DFT results

Crystal & Symmetry & Functional & Remark & Result & experiment \\
\hline
hexagonal niobium disilicide & - & r²SCAN & - & bulk modulus 184 GPa & bulk modulus = 191.5 GPa (single crystal, resonant ultrasound spectroscopy) \\
Ti (0001)/AlB$_{2}$ (0001) & - & r2SCAN+rVV10 & - & work of separation 7.30 J/m²; shortest distance across 2.39 Å; contact potential -1.49 eV & - \\
a-Al$_{2}$O$_{3}$–Ba$_{3}$Hf interface & - & r²SCAN & a learned potential made the glass; this method failed a lab check: effective work function on HfO₂ & effective work function 3.28 eV & - \\
SrSe (100)/SrO (100) & - & r2SCAN+rVV10 & - & work of separation 0.455 J/m²; shortest distance across 2.53 Å; interface dipole 0.986 eV & - \\
Ba$_{3}$P$_{14}$ (10-1)/Ga$_{2}$AsP (112) [zincblende (110)], coincidence cell 3 & - & r2SCAN+rVV10 & - & work of separation 0.264 J/m²; shortest distance across 2.17 Å; interface dipole -0.528 eV & - \\
ThSe$_{2}$ (101)/MoSe$_{2}$ (0001), coincidence cell 2 & - & r2SCAN+rVV10 & - & work of separation 0.158 J/m²; shortest distance across 3.41 Å; interface dipole 0.181 eV & - \\
film of Si$_{3}$Ge (110) [diamond structure (100)] on CaZrO$_{3}$ (010), coincidence cell 2 & - & r2SCAN+rVV10 with HSE06 band edges & - & valence offset (film less substrate) 3.56 eV; conduction offset (film less substrate) -1.25 eV & - \\
CuSe$_{2}$ (010)/CaO (100) & - & r2SCAN+rVV10 & this method failed a lab check: work of separation & work of separation 0.412 J/m² & - \\
Ti$_{3}$AlN (110)/CaIn$_{2}$P$_{2}$ (10-10) & - & r2SCAN+rVV10 & - & shortest distance across 2.33 Å; interface dipole 0.192 eV & - \\
In$_{x}$Ga$_{1-x}$As (x = 0.875)/In$_{0.8125}$Al$_{0.1875}$As$_{0.5625}$P$_{0.4375}$, (001) orientation, at the in-plane lattice constant of InAs & - & HSE06+SOC & - & electron barrier from the first layer into the second 0.441 eV; hole barrier from the first layer into the second 0.179 eV; theoretical first layer's gap 0.256 eV; theoretical second layer's gap 0.877 eV & - \\
film of La$_{2}$O$_{2}$Se (0001) on SiO$_{2}$ (001) [P4$_{1}$2$_{1}$2] & - & r2SCAN+rVV10 with HSE06 band edges & - & valence offset (film less substrate) 3.30 eV; conduction offset (film less substrate) -0.993 eV & - \\
orthorhombic Ca1 Cd2 & Imma & r²SCAN & - & work of adhesion to Al(111) by r2SCAN 1.17 J/m²; energy of the interface with Al(111) by r2SCAN 0.39 J/m²; wetting ratio with Al(111) by r2SCAN 0.619 & - \\
P-3m1 Nd2O3(01-11) on P-3m1 Er2O2Se(0001), fit 2 & - & r2SCAN+rVV10 with HSE06 band edges & 4f levels left out & valence offset (film less substrate) -2.30 eV; conduction offset (film less substrate) -0.00514 eV & - \\
a-HfSiO$_{4}$–NbSi interface & - & r²SCAN & a learned potential made the glass & work function of the parted electrode 4.32 eV; unrelaxed work of separation 0.980 J/m² & - \\
amorphous Mg2Ta2O7 on 4H-SiC & - & r2SCAN with hybrid band edges & a learned potential made the glass & hole barrier 2.54 eV & - \\
MgAs$_{4}$ (100)/Cu$_{2}$SiSe$_{3}$ (010) & - & r2SCAN+rVV10 & - & work of separation 0.634 J/m²; shortest distance across 2.32 Å; interface dipole -0.435 eV & - \\